First-principles data

Task: estimate the DFT-r2SCAN result for alpha-CaF2 (+1.5% [110] uniaxial strain, lateral dimensions fixed).
Answer: softest optical mode frequency at q = 0 (negative if unstable) 254.0 cm⁻¹

Task: estimate the PBE+D3(BJ) result for GaAlAs2 in P3m1, trigonal.
Answer: softest optical mode frequency at q = 0 (negative if unstable) 59.44 cm⁻¹

Q: What does SevenNet-0 (machine-learned potential) give for Pd4GeSi3 in P21/m, monoclinic?
A: The softest optical mode frequency at q = 0 (negative if unstable) is 55.45 cm⁻¹.

Q: What does CHGNet 0.3.0 (machine-learned potential) give for a sheet of WSe2?
A: The softest optical mode frequency at q = 0 (negative if unstable) is 137.4 cm⁻¹.

Task: estimate the PET-MAD-S 1.6 (machine-learned potential) result for YScN2 in P4/mmm, tetragonal (+0.8% [110] uniaxial strain).
Answer: softest optical mode frequency at q = 0 (negative if unstable) 52.30 cm⁻¹

Task: estimate the PBE+D3(BJ) result for 2H-WSSe in P63mc.
Answer: softest optical mode frequency at q = 0 (negative if unstable) 28.01 cm⁻¹, relative permittivity εr (electronic contribution, averaged over directions) 12.45 and directionally averaged long-wavelength refractive index 3.529

Q: What does DFT-PBEsol give for B3 BeSe (sheared by +1.5% between the [110] and [001] axes)?
A: The softest optical mode frequency at q = 0 (negative if unstable) is 503.9 cm⁻¹, the relative permittivity εr (electronic contribution, averaged over directions) is 6.122 and the directionally averaged long-wavelength refractive index is 2.474.
In the lab, unstrained BeSe (F-43m) shows an electronic permittivity of 6.1.

Q: What does DFT (LDA) give for CdHgSeTe in Pmm2, orthorhombic?
A: The softest optical mode frequency at q = 0 (negative if unstable) is 25.40 cm⁻¹.

Task: estimate the WC result for a 2D form of ZrNCl (isotropic in-plane strain of -2.4%).
Answer: softest optical mode frequency at q = 0 (negative if unstable) 61.18 cm⁻¹

Task: estimate the DFT-PBE result for TiO2 in P6222 (+1% biaxial strain in the (10-10) plane).
Answer: softest optical mode frequency at q = 0 (negative if unstable) 38.87 cm⁻¹, relative permittivity εr (electronic contribution, averaged over directions) 3.664 and directionally averaged long-wavelength refractive index 1.914
As measured, unstrained TiO2 (phase not stated) has a refractive index of 2.71 (polymorph). As measured, unstrained TiO2 (rutile, P42/mnm) has an electronic permittivity of 7.37 (weighted mean over directions).

Task: estimate the DFT-PBEsol result for KNi2Se2 in I4/mmm, tetragonal (+2% (001) biaxial strain, out-of-plane dimension fixed).
Answer: softest optical mode frequency at q = 0 (negative if unstable) 26.35 cm⁻¹

Q: What does PET-OMat-S+D3(BJ) (machine-learned potential) give for InGa5As3P3 in P3m1?
A: The softest optical mode frequency at q = 0 (negative if unstable) is 34.76 cm⁻¹.